Formula; Space group; System; Method; Result; measured
enargite-type copper thiophosphate; -; -; r2SCAN+rVV10; net magnetization 0.00 μB/atom; -
Ca2GaGeN; P2_1/m, no. 11; -; Boltzmann equation in r2SCAN; "fraction of the phonon thermal conductivity carried by interband tunneling at 300 K (r2SCAN BTE) 4.51 %; κL,max/κL,min (r2SCAN, 300 K) 2.08; κ_lat along the lowest-conductivity axis (T = 300 K, r²SCAN) 2.18 W m-1 K-1; mode-averaged phonon linewidth normalized by frequency at 300 K with the r2SCAN meta-GGA 2.3 %; isotropic average of the lattice thermal conductivity tensor at 300 K (Boltzmann transport, r2SCAN meta-GGA) 3.62 W m-1 K-1"; -
Cs4In2S5; P-1, no. 2; -; HSE06, with r2SCAN's spin-orbit correction; computed band gap energy Eg of the photodiode material 3.28 eV; -
BaBi2Ta2O9; I4/mmm; -; HSE06; "computed direct gap Eg^dir 3.97 eV; computed electronic band gap Eg with SOC included 3.23 eV"; -
Ba2In2Se5; Pbca, no. 61; -; r2SCAN; volume 31.6 Å3/atom; volume 30.57 Å³/atom (diffraction)
Y2Pd5Au5; C2/m, no. 12; -; r2SCAN; minimum eigenvalue of the electron-phonon resistivity tensor ρe-ph at 300 K 8.60 uOhm cm; -
Zn4TeSe2S; R3m, no. 160; -; HSE06; computed band gap Eg 1.33 eV; -
zinc-blende gallium phosphide; -; (110) surface plane; r2SCAN+rVV10; VBM depth below vacuum 5.55 eV; ionisation energy 6.01 eV ((110) face)
HfVBr6; P-31m; (10-10) surface; r2SCAN+U; surface energy σ 0.03 J/m2; -
Ba12Ir2Au5; C2/m, no. 12; -; r2SCAN; formation energy from the elements -0.51 eV per atom; -
Co3Ga; P6_3/mmc, no. 194; -; r2SCAN; volume 11.4 Å3/atom; -
BYF; C2/m, no. 12; -; a fit to the RPA's screening (on r2SCAN's bands); screening parameter μ 1.46 Å⁻¹; -
Cu2CoSiO5; C2/m, no. 12; -; r2SCANh; net magnetization 0.00 μB/atom; -
Sr2Zn3(PO4)2(TeO3)2; P21/c; -; r2SCANh; "computed direct gap Eg^dir 5.42 eV; density 4.86 g/cm3; signed distance to the hull of all other phases (positive above) -11 meV atom⁻¹"; -
Ti4CO5; C2/m, no. 12; -; PBEsol; volume 10.7 Å3/atom; -
scandium digermanide; Cmmm, no. 65; -; r2SCAN; "spectral width of the hyperbolic region 0.00 eV; C* value in CIELAB colour space 2; L* 80; a* 0.00; colour coordinate b* 2; plasma energy (minimum over polarisation directions) 3.73 eV"; -